Computed values

- WSn₂ in I4/mcm, tetragonal: PET-OMAD-S (machine-learned potential) (remark: without LO-TO splitting) highest zone-center phonon 204 cm-1
- MgMn2P2 in P-3m1: MVS density of states within about 0.2 eV of the Fermi level 0.479 states/eV per atom, spin polarisation near the Fermi level -9.88 %, largest spin moment on one atom 2.375 μB
- YRu2RhB2 in Cmmm: DFT (r2SCAN) formation energy -0.62 eV/atom
- TiSiO₄ in I4̄, tetragonal, -1.5% biaxial strain in the (001) plane: PBEsol+DMFT largest lasting moment of a d shell in the paramagnet 0.000 μB, largest instantaneous moment of a d shell 1.203 μB
- Cu4Ta3NbO12 in C2: hybrid DFT (HSE06) density 6.363 g/cm³, mean distance to the nearest neighbour 1.846 Å, lattice constant a 9.567 Å, lattice constant b 8.559 Å, lattice constant c 6.901 Å, β of the conventional cell 87.79 °
- MgYCu4 in F-43m, on the lattice of MgYCo4: hybrid DFT (HSE06) density of states within about 0.2 eV of the Fermi level 0.365 states/eV per atom
- Sr₄CoCuAg₂N₂ in I4/mmm, tetragonal: r2SCAN+rVV10 density of states within about 0.2 eV of the Fermi level 0.383 states/eV per atom, spin polarisation near the Fermi level -17.53 %, largest spin moment on one atom 1.603 μB
- ZnS in P3m1, trigonal, +2% biaxial strain in the (11-20) plane: r2SCAN+rVV10 volume 19.8 Å³/atom [lab value: unstrained ZnS (16-layer polytype, P63mc): volume 19.78 Å³/atom (diffraction)]
- K₂CdSnS₄ in I4̄2m, tetragonal, +1% biaxial strain in the (110) plane: r2SCAN+rVV10 calculated band gap 2.63 eV [lab value: unstrained K2CdSnS4 (monoclinic): band gap 2.2 eV]
- YNiCu in P6̄m2, hexagonal: MACE-MPA-0 (machine-learned potential) volume 18.0 Å³/atom
- YVB4 in P6/mmm: DFT-PBEsol volume 9.5 Å³/atom
- Ga₂Al₂Sb₃P₇ in Imm2, orthorhombic: SevenNet-0 (machine-learned potential) shear modulus (Hill average) 12.72 GPa, Young's modulus (Hill average) 35.62 GPa, Poisson's ratio (Hill average) 0.400, longitudinal speed of sound in a polycrystal 4.436 km/s, transverse speed of sound in a polycrystal 1.808 km/s, elastic Debye temperature 212.3 K